DFT results

We ran DFT-HSE06 on rock-salt LiCl (Fm-3m) (+2% biaxial strain in the (001) plane, other dimensions held) and found that its calculated min. direct gap is 7.709 eV. In the lab, unstrained LiCl (NaCl structure, Fm-3m) shows a band gap of 9.5 eV (approximate value).

We ran GW (G₀W₀@PBE) on half-Heusler CoTiSb and found that its calculated band-gap energy is 1.39 eV.

When thenardite (Na2SO4) (Fddd) ((001)-plane biaxial strain: +3%) is calculated with DFT-PBEsol, the lattice parameter a is 6.055 angstrom, the b lattice parameter is 10.09 angstrom, the c-axis length is 12.19 angstrom, the D_calc is 2.534 g/cm3, the ⟨dNN⟩ is 1.731 angstrom and the distance from oxygen to the closest atom in its first coordination shell is 1.497 angstrom. When Na2SO4 (Fddd) is measured, a = 5.868, b = 9.829, c = 12.302 Å (diffraction, on the paper's own axes). When unstrained Na2SO4 (thenardite, Fddd) is measured, the density is 2.7 g/cm³.

When Ga5InP6 (Cm) ((001)-plane biaxial strain: +3%) is calculated with GW (G₀W₀@PBE), the calculated min. direct gap is 1.376 eV.

When HInO2 (Pmn21) ((001)-plane biaxial strain: -1.2%) is calculated with DFT-PBEsol, the calculated band-gap energy is 1.79 eV. Experimentally, HInO2 (Pmn21) has an optical gap of 3.7 eV (at an unstated temperature, by diffuse reflectance, on a powder).

When Ge3N4 (P31c) (at a pressure of 8 GPa) is calculated with PET-MAD-S 1.6 (machine-learned potential), the atomic volume is 11.9 Å³ per atom.

We ran PBE+D3(BJ) on ordered In0.25Ga0.75Se (P3m1) and found that its directional harmonic mean hole mass ⟨1/mh*⟩⁻¹ is 0.174 m_e.

When ordered Hf0.25Zr0.75O2 (P-4m2) is calculated with DFT-PBE, the lattice parameter a is 3.617 angstrom, the c-axis length is 10.55 angstrom, the D_calc is 6.978 g/cm3 and the ⟨dNN⟩ is 2.076 angstrom.

We ran LAK on Sn2NaAs2 (R-3m) and found that its density of electronic states g(E) within roughly 0.2 eV on either side of the Fermi level is 0.273 states/eV per atom.

We ran DFT-r2SCAN on MnSe2O6 (P21/c) (+3% uniaxial strain along [001]) and found that its magnetic moment is 0.33 μB per atom.

When MoNbSe3Te (P3m1) ((0001)-plane biaxial strain: +2%) is calculated with DFT (LDA), the density of electronic states g(E) within roughly 0.2 eV on either side of the Fermi level is 0.554 states/eV per atom.

We ran DFT-PBEsol on ZnSiN2 (P3m1) (uniaxial strain ∥ [0001]: +2%, transverse dimensions constant) and found that its calculated min. direct gap is 0.619 eV.

When 2H-SnS2 ((0001)-plane biaxial strain: -2.4%) is calculated with PBE+D3(BJ), the lowest zone-centre optic mode frequency (negative when imaginary) is 205.8 cm-1 and the mean electronic dielectric constant ε∞ is 7.806. In experiments on unstrained SnS2 (P-3m1), the electronic permittivity is 7.6 (in the basal plane).

We ran DFT-r2SCAN on Ga6AsSb5 (Cm) ((001)-plane biaxial strain: -1%) and found that its lattice parameter a is 18.42 angstrom, its b lattice parameter is 4.249 angstrom, its c-axis length is 8.623 angstrom, its D_calc is 5.570 g/cm3, its ⟨dNN⟩ is 2.579 angstrom and its distance from gallium to the closest atom in its first coordination shell is 2.479 angstrom.

When Fe4BaKAs4 (C2/m) is calculated with DFT-PBEsol, the ΔHf is -0.44 eV/atom.

We ran DFT-PBEsol on TiP (P63/mmc) and found that its atomic volume is 15.0 Å³ per atom.